Compound, Space group, Case, lab value, Functional, Remark, Result
LaNi8P2, C2/m, -, -, r²SCAN, -, magnetization M 0.0 Bohr magnetons per atom
Ba7In3O2, I4/mmm, -, -, r²SCAN, -, formation enthalpy -1.2 eV/atom
MgRuO4, P2/c, (010) surface, -, r²SCAN, -, specific surface energy 0.7 J m⁻²
La2SnO2S3, Pnma, -, "La2SnO2S3 (orthorhombic): density 5.37 g/cm³ (single crystal, calculated from lattice parameters)", r2SCAN+rVV10, -, density ρ 5.33 g/cm3; E_hull (compound itself excluded from the hull) -32 meV atom⁻¹; crystal binding energy relative to isolated atoms 5.77 eV/atom
LaTaN3, Cm, -, -, r²SCAN, -, formation enthalpy -1.4 eV/atom
AgCu2PS4, Pmn2_1, -, -, "an optimally tuned hybrid (PBE-based, with a spin-orbit correction)", -, computed band gap indirectness (E_dir − Eg) from the optimally tuned hybrid 0.17 eV
HfRhCu2, P4/mmm, -, -, r²SCAN, -, density ρ 11.82 g/cm3; E_hull (compound itself excluded from the hull) 137 meV atom⁻¹; crystal binding energy relative to isolated atoms 5.24 eV/atom; density of states at the Fermi level 0.84 per eV per atom
Ba2NbF8, Cm, -, -, HSE, -, computed Eg (direct) 2.31 eV; computed Eg (with SOC) 2.29 eV
Ca24Ru5WO36, P-1, -, -, HSE, -, computed electronic band gap 0.2 eV
Ca3ZnGe2, Pnma, -, -, r2SCAN+rVV10, -, mean atomic volume 25 Å³ per atom
Y27GeN26, Fm-3m, -, -, HSE, -, formation enthalpy -1.7 eV/atom
Ag4Cu4Al8Te15Se, P1, -, -, HSEsol, -, formation enthalpy -0.5 eV/atom
SiS2, P21/c, -, SiS2 (I-42d): volume 21.34 Å³/atom (diffraction), r2SCAN+rVV10, -, mean atomic volume 23 Å³ per atom
hexagonal Gd2O3, P-3m1, "(0001) surface, on: cation", -, r²SCAN, -, adsorption energy for H2O bound to a cationic metal or metalloid centre -0.64 eV; adsorption energy for NH3 bound to a cationic metal or metalloid centre -0.67 eV; adsorption energy difference (H2O minus NH3) at a metal or metalloid cation site 0.02 eV
Hg2SnSiP4, I-42m, -, -, HSE, -, computed Eg (direct) 0.53 eV; computed Eg (with SOC) 0.51 eV; density ρ 6.03 g/cm3; E_hull (compound itself excluded from the hull) 51 meV atom⁻¹
RbCu2I3, Cmcm, -, -, r2SCAN+rVV10, -, mean atomic volume 33 Å³ per atom
Ti2ZnO, Cmcm, -, -, r²SCAN, -, density ρ 5.88 g/cm3; E_hull (compound itself excluded from the hull) 97 meV atom⁻¹; crystal binding energy relative to isolated atoms 4.89 eV/atom; density of states at the Fermi level 0.50 per eV per atom
Ba8Sr7Bi8In8ZrO48, P1, (01-2)-oriented surface, -, r²SCAN, -, specific surface energy 1.1 J m⁻²
In15BTe8S16, Cm, -, -, HSEsol, -, formation enthalpy -0.6 eV/atom
MnP-type FeAs, Pnma, (011) surface, -, r²SCAN, -, specific surface energy 1.1 J m⁻²
C15 SrPt2, -, (111)-oriented surface, -, r²SCAN, -, Ead of H using r²SCAN -1.261 eV; r²SCAN adsorption energy of CO -2.93 eV; r2SCAN adsorption energy of H relative to that of CO 1.67 eV
Ga2GeTe, I-42d, pair: Ge Te, -, "a learned potential, in random cells that it relaxed and DFT didn't", -, "ordering energy from a machine-learning potential, with cells relaxed by the potential rather than by DFT 56 meV atom⁻¹"
Ag8Hg16In7TcSe32, P1, -, -, r2SCAN+rVV10, -, computed electronic band gap 0.0 eV
β-Ga2Se3, Cc, Ne at an interstitial site, -, r²SCAN, -, E_bind (single Ne interstitial) -1.02 eV; excess volume of the cell with one added Ne atom over the pristine cell 25.9 Å3; ΔM_tot of the cell on adding one Ne atom 0.00 μ_B
ZrCoSi, Pnma, -, -, r2SCAN+rVV10, the magnetic order is undecided, magnetization M 0.3 Bohr magnetons per atom
Hf5Zr3N2, Ibam, -, -, r²SCAN, -, formation enthalpy -0.7 eV/atom
In24Al7SbP32, P-43m, -, -, HSEsol, -, formation enthalpy -0.4 eV/atom
MgZnSn2As4, I-4, -, -, r²SCAN, -, magnetization M 0.0 Bohr magnetons per atom
Rb2Pb2Se3, C2/c, Na on Pb's site, -, "the study of a defect (r2SCAN+rVV10, against HSE06's band edges)", -, "formation energy of the defect with the Fermi level at mid-gap, under growth conditions that favour it -0.46 eV"
Mg2(BO3)F, Pnma, -, -, r²SCAN, -, density ρ 3.09 g/cm3; E_hull (compound itself excluded from the hull) 4 meV atom⁻¹; crystal binding energy relative to isolated atoms 5.82 eV/atom
Tb2In3Sn3, Pmmm, -, -, r2SCAN+rVV10, -, elongation of the equilibrium morphology 1.01; equilibrium crystal shape (ECS) flatness 1.011; area-weighted mean surface energy from the Wulff construction 0.74 J m⁻²; ΔEf (5 nm particle) -0.386 eV/atom; sphericity of the equilibrium crystal shape 0.91
Rb2SnO2, P2_12_12_1, -, -, HSE, -, computed Eg (direct) 3.02 eV